- Y2ZnIn (space group Imm2): BEEF-vdW atomic volume 25 Å3/atom
- cubic VBaO3: GGA-PBEsol atomic volume 12 Å3/atom
- Mo4W3 (space group Fmm2, No. 42), ε_[001] = +0.8%, uniaxial: EAM (force field) atomic volume 16 Å3/atom
- PtZrSb (space group Pnma, No. 62): PET-OMat-S (machine-learned potential) atomic volume 20 Å3/atom
- Sn4S3Se (space group Pmm2): rev-vdW-DF2 atomic volume 25 Å3/atom
- TaAsP (space group P2/c), -0.8% uniaxial strain along [010]: r²SCAN atomic volume 17 Å3/atom
- GeHgS2 (space group P3m1, No. 156): PET-OMat-S (machine-learned potential) atomic volume 26 Å3/atom
- Zn4Cu3Mn (space group P4/mmm, No. 123), under biaxial strain of +1.5% in the (100) plane: r²SCAN (remark: doubtful) atomic volume 13 Å3/atom
- Zr4P3O (space group Cmmm): SOGGA atomic volume 16 Å3/atom
- MgZn3Hg2Te6 (space group C2), -0.8% biaxial strain in the (001) plane: r²SCAN atomic volume 31 Å3/atom
- Ga4BN4As (space group R3m, No. 160): r²SCAN+rVV10 atomic volume 13 Å3/atom
- CsAlS2 (space group C2/c): r²SCAN atomic volume 31 Å3/atom
- SnIn3Ag8 (space group R3m, No. 160), ε_[0001] = +1%, uniaxial: HSE12 atomic volume 21 Å3/atom
- Ni4PtCoPd6 (space group Amm2, No. 38): r²SCAN atomic volume 13 Å3/atom
- CuAu5Ag4 (space group P2/m, No. 10): HSEsol atomic volume 16 Å3/atom
- FeCoPd6 (space group P4/mmm), -1.5% biaxial strain in the (001) plane: PET-OMat-S (machine-learned potential) atomic volume 14 Å3/atom
- ordered Fe3Sn0.5Si0.5 (space group R-3m, No. 166): SevenNet-l3i5 (machine-learned potential) atomic volume 12 Å3/atom
- cubic CdKF3 (space group Pm-3m, No. 221): GGA-PBEsol atomic volume 17 Å3/atom; vs measured: CdKF3 (Pnma): volume = 16.13 Å³/atom (diffraction)
- CdSn5Te6 (space group C2/m): GGA-PBEsol atomic volume 30 Å3/atom
- CuAg (space group P4/mmm, No. 123), ε_[110] = -2.25%, uniaxial: OFR2 atomic volume 14 Å3/atom
- BiMg6Ca3Sb2As3 (space group P31m, No. 157): HSE atomic volume 26 Å3/atom
- Al3Mo4 (space group Fmmm, No. 69): MACE-MPA-0 (machine-learned potential) atomic volume 15 Å3/atom
- BiKSTe (space group R3m, No. 160): r²SCAN atomic volume 32 Å3/atom
- CuTa (space group P4/mmm, No. 123): GGA-PBEsol atomic volume 15 Å3/atom
- LaAuZn2Si (space group Imm2), +2.4% uniaxial strain along [100]: r²SCAN atomic volume 20 Å3/atom
- In3Ru (space group P42/mnm, No. 136), under biaxial strain of +2% in the (110) plane: HSE atomic volume 23 Å3/atom
- Cr2Nb2Ti3 (space group C2/m, No. 12): HSE atomic volume 15 Å3/atom
- AlCuPt (space group Imma, No. 74), pressure: 10 GPa: EAM (force field) (remark: doubtful: it relaxed to a cell whose proportions differ from the given one's by over 8%) atomic volume 13 Å3/atom
- Ga2Pt2ScSr (space group P-3m1, No. 164): SevenNet-l3i5 (machine-learned potential) atomic volume 21 Å3/atom
- SnPb3S4 (space group Cmmm, No. 65): SOGGA atomic volume 25 Å3/atom
- HfZr4SiN2 (space group P-6m2, No. 187), under biaxial strain of +1.2% in the (0001) plane: r²SCAN atomic volume 17 Å3/atom
- Sn3Au2Ni2 (space group Amm2, No. 38): PET-OMat-S (machine-learned potential) atomic volume 20 Å3/atom